Within DFT (PBEsol), Au5FBr4 (I4/mmm, no. 139) is found to have an average volume per atom of 22.2 A^3/atom.

Within DFT (PBE), Al4PAsSb2 (Pm) is found to have a ⟨d⟩ from the Al site to its 4 NNs of 2.567 Å.

ilmenite-type zinc metatitanate ((11-20)-plane biaxial strain: +2.4%) was studied in DFT (PBEsol), where its lattice parameter c equals 14.16 Å, its calculated density equals 5.091 g/cm³, its avg. NN distance r_NN equals 1.896 Å, its shortest Ti–X distance (X in the first shell) equals 1.854 Å, its longest Ti bond length in the first coordination shell equals 2.105 Å and its relative change in the (11-20) interplanar spacing equals -1.968 %. As measured, unstrained ZnTiO3 (R-3) has a density of 5.12 g/cm³ (298 K). As measured, unstrained ZnTiO3 (ecandrewsite (ilmenite type), R-3) has a = 5.077, c = 13.92 Å (powder).

Within DFT-LDA, a 2D slab of germanium(II) selenide (strained +2% along both in-plane axes) is found to have a valence band maximum below the vacuum level of 4.70 eV.

Within DFT (PBEsol), ZrNb3Al2C2 (zirconium niobium aluminum carbide) (P3m1, no. 156) (under 1.5 GPa pressure) is found to have an average volume per atom of 14.7 A^3/atom.

ZnO (F-43m) was studied in vdW-DF, where its shear modulus (VRH average) equals 49.11 GPa, its Young's modulus E in the Hill approximation equals 131.8 GPa and its single-crystal elastic constant C44 equals 75.76 GPa. Experiment gives ZnO (P63mc) a shear modulus of 44.2 GPa and a Young's modulus of 123.5 GPa (ceramic, pore-free).

Within DFT (PBEsol), Ge2Pb5C5 (P3m1, no. 156) (under 1 GPa pressure) is found to have an average volume per atom of 18.2 A^3/atom.

Within DFT (PBEsol), Cd7S5Se2 (I-4m2, no. 119) (applied [001]–[110] shear of +3.38%) is found to have a m_e* of 0.09 m0.

Within DFT (PBEsol), PdRh2O4 (palladium rhodium oxide) (Fd-3m, no. 227) (remark: doubtful) is found to have a DOS near E_F (about ±0.4 eV) of 0.854 states/eV per atom.

ditantalum pentoxide (Cmmm, no. 65) was studied in DFT (PBEsol) (remark: doubtful: it includes the strain energy of another functional's geometry), where its E_form equals -2.89 eV per atom. Experiment gives Ta2O5 (phase not stated) a formation enthalpy of -489 kcal/mol (298 K).

silver antimony disulfide (R3m, no. 160) was studied in vdW-DF, where its average volume per atom equals 29.0 A^3/atom. Measurements on AgSbS2 (C2/c) find a volume of 23.17 Å³/atom (diffraction).

cadmium dichloride (R-3m, no. 166) was studied in optB88-vdW (remark: without LO-TO splitting), where its top zone-centre optical mode equals 225 cm^-1.

Within rVV10, 6H-plumbous iodide (P3m1, no. 156) is found to have a shear modulus (VRH average) of 7.67 GPa, a Young's modulus E in the Hill approximation of 20.05 GPa, a single-crystal elastic constant C11 of 27.80 GPa, a single-crystal elastic constant C12 of 12.59 GPa and a single-crystal elastic constant C13 of 12.90 GPa. In experiments on PbI2 (CdI2 type, P-3m1), the shear modulus is 6.59 GPa (298 K, Hill average of single-crystal elastic constants, Brillouin scattering).

La2FeAlO6 (lanthanum iron aluminum oxide) (R-3, no. 148) ((0001)-plane biaxial strain: -1.5%) was studied in DFT (PBEsol), where its relative change in the (0001) interplanar spacing equals 1.139 %.

4H-germanium was studied in r2SCAN meta-GGA, where its average volume per atom equals 22.9 A^3/atom. In the lab, Ge (Fd-3m) shows a volume of 22.63 Å³/atom (diffraction).

Within DFT-LDA, ordered Sc2Se1.5Te1.5 (Pm, no. 6) (remark: doubtful: it includes the strain energy of another functional's geometry) is found to have an E_form of -1.45 eV per atom.